Computed values

formula	space group	functional	result	experiment
cubic perovskite potassium trifluoromagnesate	-	PBE0	lattice constant a 4.004 Å	a = 3.973 Å (perovskite)
spinel CdSc2S4	-	PBE	lattice constant a 10.822 Å	a = 10.733 Å (spinel)
strontium monoaluminate (SrAl2O4)	No. 4	vdW-DF3-opt2	lattice constant a 5.186 Å; lattice constant b 8.813 Å; lattice constant c 8.420 Å; cell angle β 93.60 degrees	a = 8.444, b = 8.822, c = 5.16 Å (298 K, powder diffraction, on the paper's own axes)
antifluorite diberyllium boride	No. 225	HSE06+D3	lattice constant a 4.499 Å	a = 4.67 Å (cubic)
Mn3Ta2O8 (manganese tantalum oxide)	No. 88	r2SCAN	lattice constant a 11.233 Å; lattice constant c 9.797 Å	a = 11.273 Å (tetragonal anion-deficient fluorite-related, 300 K, powder neutron diffraction)
rock-salt sodium fluoride	No. 225	PBE+D3	lattice constant a 4.628 Å	a = 4.62 Å (cubic)
gamma-copper monoiodide	No. 216	BEEF-vdW	lattice constant a 6.166 Å	a = 6.15 Å (α (zincblende), high-temperature phase, stable 440-602 C, high-temperature X-ray diffraction)
D023 zirconium trialuminide	No. 139	LAK	lattice constant a 4.021 Å; lattice constant c 17.335 Å	a = 4.011, c = 17.32 Å (ZrAl3 type (DO23))